Computed values

[HSE06] Sc2RuAgC (P4/mmm, #123) (remark: doubtful: it includes the strain energy of another functional's geometry): E_f = -0.5 eV/atom
[SCAN+rVV10] InAl2P2Sb (Imm2, #44): hole effective mass m_h* harmonically averaged over directions = 0.371 mₑ
[HSE06] WFe5 (P-62m): volume = 11 A^3/atom
[PBEsol] Cs2KRbAu4Se4 (Imm2), +1% uniaxial strain along [100] (remark: without LO-TO splitting): maximum zone-center phonon frequency (no LO-TO splitting) = 235 cm^-1
[PBEsol] TaNbCu3Al3 (P4mm, #99), +3% biaxial strain in (001), no Poisson relaxation: density of states N(E) averaged over approximately E_F ± 0.2 eV = 0.538 states/eV per atom, E(ε) − E(0) = 25.11 meV per atom, average of the two in-plane principal stresses (tension taken as positive) = 8.584 GPa
[rVV10] GaTiO (P4/nmm, #129): min. optical phonon freq. at Γ (imag. as negative) = 99.92 cm^-1
[mBEEF] tantalum diselenide (P-6m2, #187), biaxially strained by -2% in the (0001) plane: density of states N(E) averaged over approximately E_F ± 0.4 eV = 0.621 states/eV per atom
[HSE06] SrLaAu2P2 (P-3m1, #164): volume = 23 A^3/atom
[HSE06] zinc-blende gallium(III) arsenide, [001], [110] shear strain component = +2.25%: calculated bandgap = 1.2 eV; vs measured: unstrained GaAs (cubic, F-43m): band gap 1.42 eV (direct)
[PBEsol] MgCu4Zn (F-43m): Poisson's ratio ν_H in the Hill approximation = 0.335, polycrystalline longitudinal elastic wave velocity v_l = 4.941 km s⁻¹, isotropic aggregate V_S = 2.462 km s⁻¹, θ_D from elastic constants = 347.8 K
[HSEsol] rock-salt lead(II) selenide (Fm-3m, #225): volume = 28 A^3/atom; vs measured: volume 28.45 Å³/atom (120 K, diffraction)
[PET-MAD-S 1.6 (machine-learned potential)] B4N2PAs (R3m, #160): E_f = -0.2 eV/atom
[SCAN+rVV10] Fr2Rb2Cu3AgTe4 (Cm, #8): CBM effective mass = 0.09 mₑ
[r2SCAN] BaZnSi (P6_3/mmc, #194): ρ_0λ along c = 114.8 10⁻¹⁶ Ω m²
[HSE06] Ga3Al2N3P2 (R3m, #160), constrained to the Ga3Al2N3As2 lattice: calculated bandgap = 0.0 eV
[EAM (force field)] TaPt5 (C2/m, #12): min. optical phonon freq. at Γ (imag. as negative) = 69.24 cm^-1